orthorhombic ZnIn<sub>2</sub>O<sub>4</sub> (Cmcm, no. 63) was studied in DFT-PBEsol, where its cell volume per atom equals 11.7 A^3/atom.

Within DFT-PBEsol, Cr2B (I4/mcm) is found to have a cell volume per atom of 9.1 A^3/atom. Experimentally, it has a volume of 9.67 Å³/atom (diffraction).

Within DFT (LDA), MoO<sub>3</sub>-II is found to have a cell volume per atom of 11.8 A^3/atom. In experiments on MoO3 (Pnma), the volume is 12.69 Å³/atom (diffraction).

tetragonal PbGe<sub>2</sub>SeTe<sub>2</sub> (I4/mmm, no. 139) was studied in PET-OMat-S (machine-learned potential), where its cell volume per atom equals 28.3 A^3/atom.

Within hybrid DFT (HSE06), cubic BaMoSe<sub>3</sub> (Pm-3m, no. 221) is found to have a cell volume per atom of 25.1 A^3/atom.

Within TM, cubic FrKLaAgCl<sub>6</sub> (F-43m, no. 216) is found to have a cell volume per atom of 31.9 A^3/atom.

hexagonal YCuPb (P6<sub>3</sub>/mmc, no. 194) was studied in r2SCAN+rVV10, where its cell volume per atom equals 22.3 A^3/atom.

monoclinic ordered Al<sub>0.75</sub>Ga<sub>0.25</sub>O (C2, no. 5) (-2% biaxial strain in the (001) plane) was studied in PET-OMat-S (machine-learned potential), where its cell volume per atom equals 12.7 A^3/atom.